Computed values

PBEsol+D3(BJ) predicts that Cs3RbCu2P2 in Pm has a calculated bandgap of 0.75 eV.
LDA (VWN) gives NiCu3In2 in P-3m1 a calculated bandgap of 0.00 eV.
mBEEF predicts that BaCaCdP2 in Cmc2_1 has a calculated bandgap of 1.45 eV.
When unstrained OsB2 (orthorhombic, Pmmn) is measured, the band gap is 0 eV (metallic, no gap). AM05 predicts that orthorhombic osmium diboride (+1% biaxial strain parallel to (001)) has a calculated bandgap of 0.00 eV.
HSE06 hybrid DFT gives KBiSSe in R3m a calculated bandgap of 1.93 eV.
Experiment gives SrO (Fm-3m) a band gap of 5.7 eV. SCAN gives SrO (strontia) in P4/nmm a calculated bandgap of 4.18 eV.
HSE06 hybrid DFT gives Sr2HfTe4 in Pbam a calculated bandgap of 1.07 eV.
HSEsol+SOC gives Pt3SSe2Te3 in P3m1 a calculated bandgap of 0.00 eV.
In the lab, CdSnAs2 (I-42d) shows a band gap of 0.26 eV (chalcopyrite). r2SCAN meta-GGA predicts that chalcopyrite cadmium tin diarsenide has a calculated bandgap of 0.00 eV.
OFR2 predicts that BaSrO8 in C2 has a calculated bandgap of 0.00 eV.
mBEEF predicts that Cr2Co in Fd-3m (-1.5% biaxial strain parallel to (111)) has a calculated bandgap of 0.00 eV.
MS2 gives InPS in P2_1/m (lattice fixed to that of InAsS) a calculated bandgap of 0.00 eV.
HSE06 hybrid DFT gives Fr2KI3 in P-3m1 a calculated bandgap of 4.51 eV.
optB86b-vdW gives VMoN in P4/nmm a calculated bandgap of 0.00 eV.
HSE06 hybrid DFT predicts that B2PAs in P-4m2 (-0.75% biaxial strain parallel to (100)) has a calculated bandgap of 1.71 eV.
r2SCAN+rVV10 predicts that WTlOBr4 in C2/m (+1.6% biaxial strain parallel to (100)) has a calculated bandgap of 0.00 eV.
r2SCAN0 predicts that Zn6SeTe5 in Pmm2 has a calculated bandgap of 2.92 eV.
HSE06 hybrid DFT gives InGaAl4P2As4 in Cm ((100)-plane biaxial strain: +3%, cell clamped out of plane) a calculated bandgap of 1.90 eV.
OFR2 gives Mo3SnS7Te in P3m1 (-0.5% uniaxial strain along [1-100]) a calculated bandgap of 0.00 eV.
HSE06 hybrid DFT predicts that Mo3RuCN in C2 has a calculated bandgap of 0.00 eV.
r2SCAN0 predicts that InAlO3 in R3m (-1.2% biaxial strain parallel to (11-20)) has a calculated bandgap of 5.12 eV.
BEEF-vdW predicts that FrKI2 in R-3m has a calculated bandgap of 3.59 eV.
HSEsol predicts that RbCrF6 in R-3 (-3.6% biaxial strain parallel to (0001)) has a calculated bandgap of 2.77 eV.
r2SCAN meta-GGA gives KNaCa2Br6 in R3 a calculated bandgap of 5.30 eV.
HSE06 hybrid DFT gives HfZr2N in Immm a calculated bandgap of 0.00 eV.
HSE06+D3 gives HgPtCl6 in C2/m (uniaxial [001] strain of +1.5%) a calculated bandgap of 2.57 eV.
HSE06 hybrid DFT gives CdInSbSe in R3m a calculated bandgap of 0.42 eV.
HSE06 hybrid DFT gives delafossite copper indium oxide in R-3m (applied [11-20]–[1-100] shear of +3.6%) a calculated bandgap of 1.69 eV.
HSE06+D3(BJ) predicts that WTiSe3Te in P3m1 (-1.5% biaxial strain in the (0001) plane) has a calculated bandgap of 0.00 eV.
HSE12s gives ZnYAl4 in P-3m1 (on the lattice of MgYAl4) a calculated bandgap of 0.00 eV.
DFT (PBEsol) gives TiPt8 in I4/mmm a calculated bandgap of 0.00 eV.
PBE0 gives NaYRuH6 in F-43m a calculated bandgap of 4.71 eV.